Simulation summary

monoclinic YNbO4 by PBEsol → calculated smallest direct gap 3.746 eV; vs experiment: optical gap 4.3 eV (luminescence excitation spectrum)
2H-MoTe2, free-standing 2D crystal, 4-layer by r²SCAN → calculated smallest direct gap 1.133 eV; vs experiment: bulk MoTe2 (P63/mmc): smallest direct gap 1.06 eV (spectroscopic ellipsometry)
BiSb (P2/c), (001) surface, 6.4 Å film by PBE (remark: doubtful: the gap is so narrow that the bands may be crossed or inverted) → calculated smallest direct gap 0.129 eV
wurtzite ZnO, (10-10) facet, 8.5 Å thin film by PBEsol → calculated smallest direct gap 0.992 eV; vs experiment: bulk ZnO (P63mc): band gap 3.25 eV
4H-SnS2, free-standing 2D crystal, 1-layer-thick film by HSE06@PBE → calculated smallest direct gap 2.676 eV; vs experiment: bulk SnS2 (CdI2 type (C6), P-3m1): smallest direct gap 2.88 eV (direct transition, optical absorption)
Pb2SeTe (P-1), (001) surface, 21.8 Å film by PBEsol → calculated smallest direct gap 0.423 eV; vs experiment: bulk PbSe0.5Te0.5 (alloy, Fm-3m): band gap 0.3 eV (300 K, optical gap)
SnGeSiN4 (P21/m), (100) surface, 14.2 Å film by HSE06+D3(BJ) (remark: doubtful: the gap is so narrow that the bands may be crossed or inverted) → calculated smallest direct gap 0.059 eV
InAlO3 (#161), (11-20) facet, 10.4 Å thin film by PBE → calculated smallest direct gap 1.776 eV